{"formula": "PdPtSi", "sg": "No. 189", "case": "-1.5% (0001) biaxial strain", "xc": "DFT-LDA", "density of electronic states g(E) within roughly 0.2 eV on either side of the Fermi level [states/eV per atom]": 0.181, "strain energy per atom [meV per atom]": 4.161, "direction-averaged in-plane stress σip (positive for tension) [GPa]": -3.413}
{"formula": "Sn2Tl2H5Br", "sg": "No. 123", "case": "under an applied pressure of 1 GPa", "xc": "r²SCAN+rVV10", "remark": "doubtful", "density of electronic states g(E) within roughly 0.2 eV on either side of the Fermi level [states/eV per atom]": 0.085}
{"formula": "Sr2NbSnO6", "sg": "P4/mmm", "xc": "r2SCAN meta-GGA", "density of electronic states g(E) within roughly 0.2 eV on either side of the Fermi level [states/eV per atom]": 0.332}
{"formula": "TaSiAs", "sg": "No. 129", "xc": "DFT (PBE)", "density of electronic states g(E) within roughly 0.2 eV on either side of the Fermi level [states/eV per atom]": 0.249}
{"formula": "PtCoHf2Si4", "sg": "No. 6", "case": "under biaxial strain of +4.5% in the (001) plane, other dimensions fixed", "xc": "DFT-LDA", "density of electronic states g(E) within roughly 0.2 eV on either side of the Fermi level [states/eV per atom]": 0.463, "strain energy per atom [meV per atom]": 56.12, "direction-averaged in-plane stress σip (positive for tension) [GPa]": 12.07}
{"formula": "WCu", "sg": "P4/nmm", "xc": "PW91", "density of electronic states g(E) within roughly 0.2 eV on either side of the Fermi level [states/eV per atom]": 0.523, "average vF [10⁵ m/s]": 4.053}
{"formula": "CuAlO2 (copper(I) aluminate)", "sg": "No. 107", "case": "under an applied pressure of 8 GPa", "xc": "r²SCAN+rVV10", "density of electronic states g(E) within roughly 0.2 eV on either side of the Fermi level [states/eV per atom]": 0.284, "average vF [10⁵ m/s]": 3.125}
{"formula": "Pt2Ge", "sg": "No. 194", "xc": "DFT (PBEsol)", "density of electronic states g(E) within roughly 0.2 eV on either side of the Fermi level [states/eV per atom]": 0.539}
{"formula": "Co2CuMo", "sg": "No. 123", "xc": "DFT (PBEsol)", "density of electronic states g(E) within roughly 0.2 eV on either side of the Fermi level [states/eV per atom]": 1.123, "average vF [10⁵ m/s]": 2.584}
{"formula": "rock-salt zirconium mononitride", "sg": "No. 225", "xc": "DFT (PBE)", "density of electronic states g(E) within roughly 0.2 eV on either side of the Fermi level [states/eV per atom]": 0.337, "average vF [10⁵ m/s]": 10.10}
{"formula": "NbTiN2", "sg": "No. 187", "case": "same cell size and shape as TiMoN2", "xc": "DFT-LDA", "density of electronic states g(E) within roughly 0.2 eV on either side of the Fermi level [states/eV per atom]": 0.569, "average vF [10⁵ m/s]": 2.611}
{"formula": "Co (cobalt)", "sg": "No. 229", "xc": "DFT-LDA", "density of electronic states g(E) within roughly 0.2 eV on either side of the Fermi level [states/eV per atom]": 1.585, "average vF [10⁵ m/s]": 2.914, "spin polarization P close to the Fermi level [%]": -80.99, "largest single-site spin moment (m_max) [Bohr magnetons]": 1.686, "measured": "Co (Im-3m): ordered moment = 1.7 μB (film, for Co)"}
{"formula": "Si4GeC3", "sg": "No. 8", "xc": "DFT (PBE)", "density of electronic states g(E) within roughly 0.2 eV on either side of the Fermi level [states/eV per atom]": 0.137}
{"formula": "AuInSb2", "sg": "No. 115", "xc": "DFT (PBEsol)", "density of electronic states g(E) within roughly 0.2 eV on either side of the Fermi level [states/eV per atom]": 0.488, "average vF [10⁵ m/s]": 6.926}
{"formula": "NbN (niobium mononitride)", "sg": "No. 225", "xc": "AM05", "density of electronic states g(E) within roughly 0.2 eV on either side of the Fermi level [states/eV per atom]": 0.501, "G_Hill [GPa]": 126.1, "Young's modulus E in the Hill approximation [GPa]": 336.0, "elastic tensor component C11 [GPa]": 695.3, "elastic tensor component C12 [GPa]": 154.1, "elastic tensor component C44 [GPa]": 71.31, "measured": "shear modulus = 165 GPa (Voigt average of elastic constants measured by neutron scattering), Young's modulus = 400 GPa (sound velocity), C11 = 608 GPa (295 K, neutron scattering), C12 = 134 GPa (295 K, neutron scattering), C44 = 117 GPa (295 K, neutron scattering)"}
{"formula": "NiCoSi4", "sg": "No. 166", "case": "[0001] axis strained by +4.5%, remaining dimensions unchanged", "xc": "DFT (PBE)", "density of electronic states g(E) within roughly 0.2 eV on either side of the Fermi level [states/eV per atom]": 0.212, "longitudinal stress in uniaxial tension (+) or compression (−) [GPa]": 10.69}
{"formula": "Al3Ag2", "sg": "No. 164", "case": "-3% uniaxial deformation along [0001]", "xc": "DFT (PBE)", "density of electronic states g(E) within roughly 0.2 eV on either side of the Fermi level [states/eV per atom]": 0.354, "strain energy per atom [meV per atom]": 6.780, "longitudinal stress in uniaxial tension (+) or compression (−) [GPa]": -4.277}
{"formula": "NbSbBr", "sg": "P3m1", "xc": "r²SCAN+rVV10", "density of electronic states g(E) within roughly 0.2 eV on either side of the Fermi level [states/eV per atom]": 0.604, "average vF [10⁵ m/s]": 3.972}
{"formula": "NiCoMn2", "sg": "No. 10", "case": "-2.4% (001) biaxial strain", "xc": "r2SCAN meta-GGA", "density of electronic states g(E) within roughly 0.2 eV on either side of the Fermi level [states/eV per atom]": 1.413, "average vF [10⁵ m/s]": 2.912}
{"formula": "AgTi", "sg": "No. 221", "xc": "DFT (PBE)", "density of electronic states g(E) within roughly 0.2 eV on either side of the Fermi level [states/eV per atom]": 0.888, "average vF [10⁵ m/s]": 2.887, "spin polarization P close to the Fermi level [%]": 5.67, "G_Hill [GPa]": 31.73, "Young's modulus E in the Hill approximation [GPa]": 86.84, "elastic tensor component C11 [GPa]": 123.2}
{"formula": "VTiO4", "sg": "No. 119", "case": "-0.75% (001) biaxial strain", "xc": "DFT-LDA", "density of electronic states g(E) within roughly 0.2 eV on either side of the Fermi level [states/eV per atom]": 0.515, "spin polarization P close to the Fermi level [%]": 81.92, "largest single-site spin moment (m_max) [Bohr magnetons]": 0.762, "strain energy per atom [meV per atom]": 1.263, "direction-averaged in-plane stress σip (positive for tension) [GPa]": -2.313}
{"formula": "MoFe2B4", "sg": "Immm", "case": "-0.75% uniaxial strain along [001]", "xc": "LDA (VWN)", "density of electronic states g(E) within roughly 0.2 eV on either side of the Fermi level [states/eV per atom]": 0.561, "spin polarization P close to the Fermi level [%]": -56.20, "largest single-site spin moment (m_max) [Bohr magnetons]": 0.646}
{"formula": "VNbC2", "sg": "P-6m2", "case": "-2% biaxial strain in the (0001) plane", "xc": "DFT (PBE)", "density of electronic states g(E) within roughly 0.2 eV on either side of the Fermi level [states/eV per atom]": 0.586, "average vF [10⁵ m/s]": 3.524, "strain energy per atom [meV per atom]": 12.18, "direction-averaged in-plane stress σip (positive for tension) [GPa]": -9.835}
{"formula": "Al2ZnSrAs", "sg": "No. 156", "xc": "LAK", "density of electronic states g(E) within roughly 0.2 eV on either side of the Fermi level [states/eV per atom]": 0.243}
{"formula": "HfWS4", "sg": "No. 187", "xc": "r²SCAN+D3(BJ)", "density of electronic states g(E) within roughly 0.2 eV on either side of the Fermi level [states/eV per atom]": 0.201}
{"formula": "NbWMo2", "sg": "P2/m", "case": "+2% biaxial strain in the (001) plane, other dimensions held", "xc": "WC", "density of electronic states g(E) within roughly 0.2 eV on either side of the Fermi level [states/eV per atom]": 0.485, "average vF [10⁵ m/s]": 6.867}
{"formula": "HgHf2", "sg": "No. 139", "xc": "DFT (PBEsol)", "density of electronic states g(E) within roughly 0.2 eV on either side of the Fermi level [states/eV per atom]": 0.792, "average vF [10⁵ m/s]": 3.675, "directionally averaged bare plasma frequency [eV]": 4.130, "intraband plasma energy for polarisation parallel to the basal plane [eV]": 4.319, "free-carrier plasma energy in the c direction [eV]": 3.724, "orientationally averaged ρλ figure of merit [10⁻¹⁶ Ω m²]": 12.44}
{"formula": "Sn", "sg": "Imma", "xc": "DFT (PBE)", "density of electronic states g(E) within roughly 0.2 eV on either side of the Fermi level [states/eV per atom]": 0.500, "average vF [10⁵ m/s]": 12.26}
{"formula": "ZrHfBa2P4", "sg": "No. 99", "case": "+2% (001) biaxial strain", "xc": "WC", "remark": "doubtful", "density of electronic states g(E) within roughly 0.2 eV on either side of the Fermi level [states/eV per atom]": 0.077}
{"formula": "CrFe3Si4", "sg": "R3", "xc": "DFT (PBEsol)", "density of electronic states g(E) within roughly 0.2 eV on either side of the Fermi level [states/eV per atom]": 0.756, "spin polarization P close to the Fermi level [%]": -9.74, "largest single-site spin moment (m_max) [Bohr magnetons]": 0.627}
{"formula": "CdSe (cadmium selenide)", "sg": "No. 194", "xc": "DFT (PBEsol)", "density of electronic states g(E) within roughly 0.2 eV on either side of the Fermi level [states/eV per atom]": 0.025, "total energy per atom referenced to the wurtzite (B4) structure [meV per atom]": 122.2}
{"formula": "VHfSe2Te2", "case": "nanosheet", "xc": "DFT (PBE)", "density of electronic states g(E) within roughly 0.2 eV on either side of the Fermi level [states/eV per atom]": 0.510, "spin polarization P close to the Fermi level [%]": 69.61, "largest single-site spin moment (m_max) [Bohr magnetons]": 1.416}